crystal  symmetry  system  functional  result  observed
Al2Cu  Pmmm  (110) surface, 8.7 Å film  GGA-PBEsol  mean distance to the nearest neighbour 2.612 Å; distance between the film's outermost nuclei 6.709 Å; shortest distance between two atoms 2.565 Å  -
Hg2SSe  Cm  (010) surface, 8.5 Å film  GGA-PBEsol  mean distance to the nearest neighbour 2.520 Å; distance between the film's outermost nuclei 6.875 Å; shortest distance between two atoms 2.395 Å  -
zinc-blende InAs  F-43m  (110) surface, 10.9 Å film  HSE06+D3(BJ)  calculated smallest direct gap 1.178 eV  bulk InAs (cubic, F-43m): band gap = 0.36 eV (300 K)
fcc La  -  -  PET-OMat-S (machine-learned potential)  volume 36.6 Å³/atom  volume = 37.30 Å³/atom (diffraction)
Br$_{3}$Cr  -  2D sheet  HSEsol  ionization energy 7.53 eV  -
wurtzite MgO  P6$_{3}$mc, hexagonal  (10$\bar{1}$0) slab, slab thickness = 11.5 Å  TPSS  calculated smallest direct gap 3.096 eV  bulk MgO (rocksalt, Fm-3m): band gap = 7.5 eV (approximate value)
rosiaite-type O$_{6}$Sb$_{2}$Sr  -  (11$\bar{2}$0) slab, slab thickness = 10.7 Å  HSE06  electron affinity 4.79 eV  -
alpha-Ga$_{2}$O$_{3}$  R$\bar{3}$c, rhombohedral  (0001) slab, slab thickness = 4.5 Å  revPBE  ionization energy 6.01 eV  -